A thin film exposing the (0001) face of Pt3 Zn2 (~11 Å slab cut parallel to the {111} planes of the cubic parent structure) was studied in SCAN+rVV10, where its density of states within about 0.2 eV of the Fermi energy equals 0.457 states/eV per atom.
Within mBEEF, a (100) film of BaRhPdSb2 (about 9 Å thick (on the ordered crystal's own axes), with Ni for the outermost Rh) (remark: doubtful) is found to have a density of states within about 0.2 eV of the Fermi energy of 0.555 states/eV per atom.
The (010) face of C1 K1 N1 in Cc (8.7-Å-thick slab) was studied in LDA, where its CBM depth below vacuum equals 1.11 eV.
Hf3 S2 Te4 in P3m1 was studied in r²SCAN+D3(BJ) (remark: doubtful), where its density of states within about 0.4 eV of the Fermi energy equals 0.147 states/eV per atom.
Within HSE06, the (100) surface of Pd4Au2Cu5 in C2/m (12.8 Å film) is found to have a calculated bandgap of 0.00 eV.
Al2 Hf6 N1 in Fm-3m was studied in r2SCAN, where its a equals 8.740 Å.
Within r2SCAN, the neutral point defect V_{Au} (site 2 of 4) in Au3 Cu1 Sn4 in P-3m1 (48-atom supercell) is found to have an average outward breathing displacement of the defect's nearest neighbours of -0.120 Å and a largest displacement of a host atom of 0.138 Å.
monoclinic KO3Cl in P21/m was studied in HSE06@PBE, where its calculated bandgap equals 7.15 eV. When it is measured, the band gap is 8.0 eV (reflection and photoemission yield spectra).
The (100) face of Mg5 Zn4 in I4/mmm (17.5-Å-thick slab) was studied in BEEF-vdW, where its WF equals 3.77 eV.
Within PET-MAD-S 1.6+D3(BJ) (machine-learned potential), the (100) face of Hg2 Se1 Te1 in P-4m2 (15.7-Å-thick slab) is found to have a surface energy of 0.30 J m⁻².
Al1 Cu1 In1 Sc1 in Pmmm was studied in OFR2, where its density of states within about 0.4 eV of the Fermi energy equals 0.529 states/eV per atom.
Within PBEsol, the (10-10) face of Co1 Cu1 Sn6 in R-3 (7.0-Å-thick slab) is found to have a WF of 4.17 eV.
The (110) face of Al1 Mg1 Ni2 in Fm-3m (10.3-Å-thick slab) was studied in BLYP (remark: doubtful: it includes the strain energy of another functional's geometry), where its surface energy equals 0.85 J m⁻².
The point defect Te_{Ga} in rhombohedral perovskite LaGaO3 (site fraction 1/6) was studied in r2SCAN (remark: doubtful: two programs disagree under PBEsol), where its energy of substitution equals 5.89 eV.
Within HSE12, the (010) face of S2 Se1 Te2 Zn5 in Cm (4.0-Å-thick slab) is found to have a calculated lowest direct band-gap energy E_dir of 3.887 eV.
Au1 La2 P4 Pd3 in P-4m2 was studied in HSE06, where its density of states within about 0.4 eV of the Fermi energy equals 0.258 states/eV per atom.
Within AM05, a thin film exposing the (110) face of Fe2 Pd1 Ti3 (≈8-Å-thick layer with the outermost Fe substituted by Co, indices in the ordered crystal's lattice basis) is found to have a WF of 3.66 eV.
Within PBEsol, the neutral point defect V_{F} in Br1 F4 Li1 in I-4 (48-atom supercell) (remark: doubtful) is found to have a calculated widest DOS gap near the Fermi level EF of 1.376 eV.
Within r2SCAN, Mg6Zn2Se5STe2 in Fmm2 is found to have an atomic volume of 26.4 A^3/atom.
The (100) face of Au1 Ta1 W1 in P4/nmm (4.9-Å-thick slab) was studied in SCAN+rVV10, where its density of states within about 0.2 eV of the Fermi energy equals 0.576 states/eV per atom.
Within PBEsol, Cl substituting for I in a sheet of Au2BrI (1 in 9) (remark: doubtful) is found to have an E_vac − E_VBM of 4.78 eV.
Cd1 Mg2 S4 Zn1 in Cm was studied in r2SCAN, where its atomic volume equals 22.5 A^3/atom.
Sc2S2Te in Immm was studied in MACE-MPA-0 (machine-learned potential), where its E_f equals -1.68 eV/atom.
Within SCAN+rVV10, the (001) surface of Sc2N in I41/amd (7.1 Å film) (remark: doubtful: it includes the strain energy of another functional's geometry) is found to have a surface energy of 1.48 J m⁻².
Ni substituting for Au (site 1 of 3) in Au5Cu3 in Cmmm (1 in 20) was studied in r2SCAN, where its avg. dopant–NN distance (12 neighbors) equals 2.740 Å and its relative variation of the volume per atom equals -1.644 %.
Within PBEsol, the point defect Cd_{In} in Ag4 Bi1 In1 in F-43m (site fraction 1/4) is found to have a calculated HOMO-LUMO energy gap ΔEHL of 0.000 eV.
Within HSE06, the (010) face of O4 Ta1 V1 in P2_1/c (7.0-Å-thick slab) is found to have an E_vac − E_VBM of 7.10 eV.
Within HSE06, Zn substituting for Ga in Sc2ZrGa2 in P4/mbm (1 in 12) is found to have a density of states within about 0.4 eV of the Fermi energy of 0.798 states/eV per atom.
The (100) surface of SrO2 in Cmcm (5.2 Å film) was studied in HSE06, where its CBM depth below vacuum equals 1.08 eV.
Within EAM (force field), Al3 Co1 Ni1 in P3m1 is found to have an atomic volume of 15.6 A^3/atom.
Within r2SCAN, Bi3 Ga4 S8 Sb1 in R-3m is found to have a GaBiS2–GaSbS2 mixing energy (R-3m endmembers as reference) of 1.905 meV atom⁻¹.
The (100) surface of MoIr8 in I4/mmm (8.1 Å film) was studied in PBEsol, where its WF equals 4.95 eV.